formula	system	experiment	theory	volume [Å³/atom]
α-Si3N4	+1% biaxial strain in the (11-20) plane	unstrained Si3N4 (P31c): volume 10.49 Å³/atom (diffraction)	GFN1-xTB (tight binding)	11.6